Calculated properties

| Crystal | Symmetry | System | Theory | Volume [Å³ per atom] | expt. |
|---|---|---|---|---|---|
| Na2AgI4 | C2/m | - | DFT-r2SCAN | 36.4 | - |
| Na2TlSbTe4 | I-42m | - | r2SCAN+rVV10 | 32.6 | - |
| CaMn3TiO8 | Cm | - | DFT-r2SCAN | 11.2 | - |
| Ag(BF4)F | P4/n | - | DFT-r2SCAN | 12.6 | volume 12.86 Å³/atom (diffraction) |
| RbB2O3F | P321 | - | DFT-r2SCAN | 12.7 | - |
| Fe2BeB2 | P4/mbm | - | DFT-PBEsol | 7.6 | - |
| Sr3FeN3 | P63/m | - | DFT-r2SCAN | 18.9 | - |
| Th3Re5Si5 | Amm2 | - | DFT-r2SCAN | 18.8 | - |
| RbVWO6 | Cc | no spin | DFT-r2SCAN | 14.7 | - |
| rubidium hexafluoroantimonate | I4_1 | - | DFT-PBE | 35.9 | - |
| LaCeFe2O6 | Pmc21 | - | DFT-HSE06 | 12.1 | - |
| A15 V3As | Pm-3n | - | DFT-r2SCAN | 13.0 | - |